Calculated properties

- spinel Si3N4: HSE06@PBE calculated smallest direct gap 4.767 eV [expt.: band gap 4.8 eV (cubic spinel, powder, soft X-ray absorption and emission spectroscopy)]
- Sc8P3I3 (C2/m): r2SCAN formation energy -0.96 eV/atom